Calculated properties

PbO (Pmn2_1), with the lattice vectors of SnO | HSE06 | calculated minimum vertical band gap: 2.659 eV [experiment: unstrained PbO (P4/nmm): smallest direct gap = 2.84 eV (300 K, optical absorption)]
Zr3NbAg2 (P4/mmm), with the lattice vectors of Zr3NbPd2 | HSE06 | density of states N(E) averaged over approximately EF ± 0.2 eV: 0.894 states/eV per atom
Ba2SnF6 (Immm) | MS0 | calculated energy gap: 4.20 eV
HfTi2SSe5 (P3m1) | LDA (remark: doubtful: it includes the strain energy of another functional's geometry) | ΔEf: -1.25 eV per atom
VSiSb (P4/nmm) | mBEEF | density of states N(E) averaged over approximately EF ± 0.2 eV: 0.184 states/eV per atom
LuRu3B2 (P6/mmm) | GAM | volume: 12.8 Å^3/atom [experiment: volume = 12.88 Å³/atom (diffraction)]
La4Se3S3 (Pmc21) | HISS | volume: 26.7 Å^3/atom
TaNb3V4Al4 (Pmm2), -0.5% biaxial strain in the (001) plane | r2SCAN | a-axis length: 4.909 Å | b lattice parameter: 5.105 Å | length of lattice vector c: 7.387 Å | ρ_calc: 6.920 g/cm3 | average nearest-neighbor distance ⟨dNN⟩: 2.639 Å | shortest Al–neighbor distance in the first coordination shell: 2.549 Å
BaLaAgS3 (Cmcm) | PBEsol+D3(BJ) | average electron effective mass: 0.86 m0
Cs2LiInCl6 (P-3m1), -0.75% strain applied along the [1-100] axis | r2SCAN+D3(BJ)-ATM | volume: 28.2 Å^3/atom [experiment: unstrained Cs2LiInCl6 (R-3m): volume = 28.02 Å³/atom (diffraction)]
Ba3STe2 (P-3m1) | LDA | direction-averaged hole mass mh (harmonic mean): 0.399 m0 | GH: 21.54 GPa | Hill-averaged Young's modulus: 54.61 GPa | single-crystal elastic constant C11: 65.82 GPa | single-crystal elastic constant C12: 21.61 GPa
KZrO3 (C2/m) | r2SCAN | mean K–neighbor distance (7 nearest neighbors): 2.736 Å
MgMn5SSe5 (Cm), with the lattice vectors of Ca5MgSSe5 | HSE06 | highest spin magnetic moment among all atomic sites: 4.679 μ_B
Cs4AuBr3 (Cmmm) | PET-OMat-S (machine-learned potential) | volume: 50.8 Å^3/atom
Cs2SrSe2O8 (R-3m) | MS1 | ΔEf: -1.64 eV per atom
Ba2BiTaO6 (C2/m), +3% biaxial strain in the (100) plane, other dimensions held | r2SCAN | minimum optical phonon frequency ω_min at the Γ point (imaginary modes negative): -108.4 cm⁻¹ | mean high-frequency relative permittivity: 5.173 | n∞ (orientational average): 2.275